Q: What does DFT-r2SCAN give for ScInSi2O7 (C2)?
A: The calculated energy gap is 4.1 eV.

Task: estimate the HSE06@PBE result for the (001) beta-TaNO surface (P2₁/c, no. 14) (film 5.1 angstroms in thickness).
Answer: calculated energy gap 3.3 eV
Measurements on bulk TaNO (P21/c) find a band gap of 2.4 eV.

Task: estimate the HSE06@PBE result for the (010) AlGa₃N₄ surface (Cm, no. 8) (film 8.0 angstroms in thickness).
Answer: calculated energy gap 3.0 eV
Experiment gives Al0.25Ga0.75N (alloy, amorphous) an optical gap of 4.1 eV (film, from transmission cutoff near 300 nm, UV-visible transmission).

Q: What does DFT-PBEsol give for the (110) chalcopyrite copper indium selenide surface (I4̄2d, no. 122) (film 8.3 angstroms in thickness)?
A: The calculated energy gap is 0.6 eV.
Experiment gives bulk CuInSe2 (I-42d) a band gap of 1.04 eV (298 K).

Q: What does DFT-PBE give for MnFeCo₆Pt₂Ni₆ (I4̄2m, no. 121)?
A: The calculated energy gap is 0.0 eV.

Q: What does HSE06@PBE give for K3NaTe2O6 (P-3)?
A: The calculated energy gap is 4.8 eV.

Task: estimate the DFT-PBEsol result for the (11-20) surface of CdZnSSe (R3m) (8.0 Å film).
Answer: calculated energy gap 1.8 eV
When Cd0.5Zn0.5S0.5Se0.5 (wurtzite, P63mc) is measured, the band gap is 2.43 eV (film, 300 K, optical transmission).

Task: estimate the HSE06@PBE result for cinnabar cadmium(II) telluride (P3₁21, no. 152).
Answer: calculated energy gap 0.8 eV
In the lab, CdTe (F-43m) shows a band gap of 1.5 eV (bulk).